formula	symmetry	system	expt.	method	remark	result
double perovskite La2ZnPtO6	-	-	-	MACE-MPA-0+D3(BJ) (machine-learned potential)	without LO-TO splitting	top zone-centre optical mode 588 cm⁻¹
monoclinic Y3Cu4Si4	#12	copper-site cobalt (Co(Cu)), 1 in 12	-	DFT (PBEsol)	-	electronic density of states near the Fermi level (within about 0.4 eV) 0.343 states/eV per atom; spin polarisation near the Fermi level -2.00 %
CsPb2Cl5	Immm	-	CsPb2Cl5 (I4/mcm): volume = 30.19 Å³/atom (223 K, diffraction)	DFT (PBEsol)	-	cell volume per atom 30.2 Å3/atom
(1 0 0)-oriented tetragonal Y2RuF2 surface	#139	5.2 Å film	-	BEEF-vdW	doubtful: it includes the strain energy of another functional's geometry	γ_surf 1.28 J/m^2